Task: estimate the HSE06 result for La3GaC in Pm-3m.
Answer: formation energy from the elements -0.34 eV/atom

Task: estimate the HSE06 result for CaPtAl2 in R3m (same cell size and shape as BaPtAl2).
Answer: density of electronic states g(E) within roughly 0.2 eV on either side of the Fermi level 0.394 states/eV per atom and mean Fermi speed 7.668 10⁵ m/s

Task: estimate the HSE06 result for SrMgS2O8 in R-3 (+3% biaxial strain in (0001), no Poisson relaxation) (remark: without LO-TO splitting).
Answer: maximum zone-center phonon frequency (no LO-TO splitting) 1191 cm⁻¹

Q: What does r2SCAN give for BaSb2Al2O7 in R32 (-2.4% uniaxial strain along [11-20])?
A: The lowest zone-center optical phonon frequency (negative if imaginary) is 50.89 cm⁻¹, the mean clamped-ion dielectric constant is 3.274 and the directionally averaged long-wavelength refractive index is 1.809.

Task: estimate the PBEsol result for wolframite InTaO4 in P2/c (remark: doubtful: two programs disagree under PBEsol).
Answer: κ_l,avg (300 K) 11.17 W m⁻¹ K⁻¹ and directionally averaged lattice thermal conductivity at 300 K without isotope scattering 11.18 W m⁻¹ K⁻¹

Q: What does HSE06 give for V4WCr in P4/mmm?
A: The formation energy from the elements is 0.13 eV/atom.

Q: What does HSE06 give for SiGeO4 in Pnc2?
A: The calculated E_gap is 5.57 eV.

Task: estimate the HISS result for ZrCo2Al in I4/mmm.
Answer: density of electronic states g(E) within roughly 0.4 eV on either side of the Fermi level 0.338 states/eV per atom, spin polarisation of the electronic states near the Fermi level -28.01 % and maximum spin magnetic moment on a single atom 1.829 Bohr magnetons

Q: What does PET-MAD-S 1.6+D3(BJ) (machine-learned potential) give for BeZnSn2N4 in I-4?
A: The atomic volume is 12.1 Å³/atom.

In experiments on InTe (Fm-3m), the volume is 29.22 Å³/atom (diffraction).
Q: What does HSE06 give for InTe in Fm-3m?
A: The atomic volume is 30.1 Å³/atom.

Q: What does HSE06 give for Ca2AuSb in Fm-3m?
A: The calculated E_gap is 0.32 eV.

Task: estimate the rev-vdW-DF2 result for Ru3ZnSiGe in I4/mmm.
Answer: calculated E_gap 0.00 eV

Q: What does HSE06 give for HfRhPdCu in Pmmm?
A: The density of electronic states g(E) within roughly 0.2 eV on either side of the Fermi level is 0.168 states/eV per atom and the mean Fermi speed is 4.297 10⁵ m/s.

Q: What does HSE06 give for CaInSiH in P3m1 (same cell size and shape as CaInGeH)?
A: The calculated minimum direct energy gap is 1.679 eV.

Task: estimate the PET-OMat-S+D3(BJ) (machine-learned potential) result for In2Sb2TeS3Se2 in Pm (remark: doubtful: the cell and its end members may not have kept one structure).
Answer: ΔH_mix relative to InSbS2Se (P21/m) and InSbTe2Se (P21/m) 39.95 meV per atom

Q: What does PBEsol give for Ti2MoAl in P4/mmm?
A: The formation energy from the elements is -0.35 eV/atom.

Q: What does WC give for CaPb2SnTe4 in P2/m (-1.2% uniaxial strain along [001])?
A: The calculated minimum direct energy gap is 0.427 eV.

Q: What does optPBE-vdW give for SrAg2SiS3Se in P1?
A: The directionally averaged hole effective mass (harmonic mean) is 0.418 m_e.

Task: estimate the HSE06 result for La4Mg3Ga in R-3m (uniaxially strained by +3% along [1-100]).
Answer: atomic volume 30.6 Å³/atom

Task: estimate the SCAN result for BaMgO2 in P4/nmm.
Answer: atomic volume 15.0 Å³/atom

Q: What does MACE-MPA-0 (machine-learned potential) give for Rh2ZnAl in P4/mmm?
A: The elastic stiffness coefficient c44 is 106.0 GPa, the ν_VRH is 0.272, the aggregate compressional wave velocity V_P is 5.719 km s⁻¹, the polycrystalline shear wave velocity is 3.200 km s⁻¹ and the Debye characteristic temperature from elastic data is 443.6 K.

Q: What does PBEsol give for TaNb2Bi3 in I4_1md (remark: without LO-TO splitting)?
A: The maximum zone-center phonon frequency (no LO-TO splitting) is 215 cm⁻¹.

Q: What does r2SCAN give for Pt4Pd6LiAg in I4/mmm?
A: The formation energy from the elements is -0.10 eV/atom.

Task: estimate the PBEsol result for RbNaMg2Sb2 in P4mm.
Answer: calculated minimum direct energy gap 0.938 eV

Task: estimate the r2SCAN result for In2Ga4AsP3Bi2 in C2.
Answer: theoretical density 5.824 g/cc, mean NN distance 2.495 angstrom, lattice parameter a 5.886 angstrom, b-axis lattice constant 18.01 angstrom, lattice parameter c 5.886 angstrom and conventional unit-cell parameter β 90.72 °

Q: What does r2SCAN give for SrPdNiZn in R3m?
A: The formation energy from the elements is -0.32 eV/atom.

Q: What does HSE06 give for Sn2Si3 in Cm?
A: The calculated minimum direct energy gap is 0.452 eV.

Task: estimate the GW (G₀W₀@HSE06) result for CsAgSnCl6 in P312 (+6.75% [11-20]/[1-100] shear strain).
Answer: calculated E_gap 4.88 eV

Task: estimate the r2SCAN result for CaYLiS3 in C2/m.
Answer: effective mass of electrons 0.42 m_e

Q: What does vdW-DF-cx give for RbRaF6 in Pm-3?
A: The density of electronic states g(E) within roughly 0.2 eV on either side of the Fermi level is 1.395 states/eV per atom.

Q: What does PBEsol give for K2CsSbO4 in I-4 (remark: without LO-TO splitting)?
A: The maximum zone-center phonon frequency (no LO-TO splitting) is 692 cm⁻¹.

Task: estimate the HSE06+D3(BJ) result for Zr2PbAsTe2 in P-4m2.
Answer: density of electronic states g(E) within roughly 0.2 eV on either side of the Fermi level 0.256 states/eV per atom